HgF2 (Fm-3m, no. 225), pressure: 3 GPa by TPSS -> hole mass (harmonic mean over directions) 2.364 m_e
MoIr (P-3m1) by GGA-PBE -> volume 15 Å³/atom [experimental value: MoIr (Pmma): volume 14.64 Å³/atom (diffraction)]